DFT results

Cs2NaCdF6 in Fm-3m, no. 225 by DFT (PBEsol) → lowest zone-center optical phonon frequency (negative if imaginary) 67.60 1/cm
KNaPH in P3m1, no. 156 by DFT (PBEsol) (remark: without LO-TO splitting) → maximum zone-center phonon frequency (no LO-TO splitting) 2110 1/cm
AlB2-type YB2 in P6/mmm by DFT (PBEsol) → average volume per atom 11.8 A^3/atom [measured: volume 11.98 Å³/atom (diffraction)]
SrCaSb in I4/mmm, no. 139, pressure: 6 GPa by LDA+SOC → lowest zone-center optical phonon frequency (negative if imaginary) 67.85 1/cm
NaLiCdO2 in P3m1, no. 156 by HSE06 hybrid DFT → calculated minimum direct band gap 2.275 eV
CaZn2H3O3F3 in Cm, no. 8 by r2SCAN meta-GGA → mean interatomic distance between calcium and its 6 nearest neighbouring atoms 2.291 Å, mean interatomic distance between zinc and its 6 nearest neighbouring atoms 2.109 Å
VIr2Zn in P4/mmm, no. 123 by HSE06 hybrid DFT → θD^el 354.3 K
RbCdP in P63/mmc by DFT-LDA (remark: without LO-TO splitting) → maximum zone-center phonon frequency (no LO-TO splitting) 286 1/cm